## thiospinel copper cobalt sulfide
r²SCAN results
bulk modulus K: 124 GPa

## tetragonal Ba₈Ta₇TcO₁₆N₈ in P4mm, tetragonal
r²SCAN results
bulk modulus K: 131 GPa

## Ti3C2As in P63/mmc
r²SCAN results
bulk modulus K: 203 GPa

## rhombohedral Sb2Se3 in R-3m
r2SCAN+D4 results
bulk modulus K: 33 GPa
observed: Sb2Se3 (Pnma): bulk modulus = 30 GPa (powder, pressure-volume equation of state)

## Y3Ga3Si in Imm2
r²SCAN results
bulk modulus K: 80 GPa

## orthorhombic WFeB in Pnma, orthorhombic
r²SCAN results
bulk modulus K: 287 GPa

## orthorhombic TbCu₃Te₃ in Pnnm, orthorhombic
r²SCAN results
bulk modulus K: 58 GPa

## Mg2Pd4CdTl in Pbam
r²SCAN results
bulk modulus K: 108 GPa

## monoclinic Os₅Pt in C2/m, monoclinic
r²SCAN results
bulk modulus K: 393 GPa

## trigonal ZrNb₂Fe₉ in P3m1, trigonal
r²SCAN results
bulk modulus K: 159 GPa

## hexagonal MgAuGa in P6̄2m, hexagonal
r²SCAN results
bulk modulus K: 87 GPa

## tetragonal BiCu₂O₄ in I4₁/a, tetragonal
r2SCAN+rVV10 results
bulk modulus K: 162 GPa